DFT results

Q: What does DFT-HSE06 give for N-niobia ((001)-plane biaxial strain: -3.6%)?
A: The computed E_gap is 3.47 eV.
Experiment gives unstrained Nb2O5 (amorphous) a band gap of 3.4 eV.

Q: What does DFT-HSE06 give for BaBiBrCa (space group R-3m, No. 166) (-4.5% [1-100] uniaxial strain, lateral dimensions fixed)?
A: The computed E_gap is 2.33 eV.

Q: What does rVV10 give for C2H6N10O2 (space group P-1) (at 4.5 GPa)?
A: The computed E_gap is 2.91 eV.

Q: What does HSE06@PBE give for ordered Ga0.75Al0.25N (space group P3m1, No. 156) (uniaxial strain ∥ [0001]: -1.6%)?
A: The computed E_gap is 3.72 eV.
Experiment gives Ga0.75Al0.25N (alloy, P63mc) a band gap of 3.95 eV (film, 106 nm, 300 K, spectroscopic ellipsometry).

Task: estimate the r²SCAN+SOC result for Mo2Nb3Ti2 (space group R-3m, No. 166).
Answer: computed E_gap 0.00 eV

Q: What does DFT-r2SCAN give for ordered Zr0.5Ti1.5BiP (space group P3m1, No. 156)?
A: The computed E_gap is 0.00 eV.

Task: estimate the evGW0@r²SCAN result for an atomically thin sheet of ordered PbSe0.5Te0.5.
Answer: computed E_gap 1.88 eV

Q: What does r²SCAN+rVV10 give for AlCo2Pb2 (space group P-3m1, No. 164)?
A: The computed E_gap is 0.00 eV.

Task: estimate the optB88-vdW result for In8La2Rh (space group P4/mmm, No. 123).
Answer: computed E_gap 0.00 eV

Q: What does DFT-HSE06 give for AgF6Rb2Rh (space group Fm-3m, No. 225)?
A: The computed E_gap is 3.82 eV.

Q: What does HSE06+D3(BJ) give for Se (elemental selenium) (space group Cmme, No. 67) (under 6 GPa)?
A: The computed E_gap is 0.00 eV.
In the lab, Se (hexagonal, P3121) at ambient pressure shows a band gap of 1.74 eV (300 K).

Q: What does DFT-r2SCAN give for defect chalcopyrite mercury selenogallate?
A: The computed E_gap is 1.38 eV.
Experiment gives it a band gap of 1.95 eV (300 K, unpolarized, optical absorption).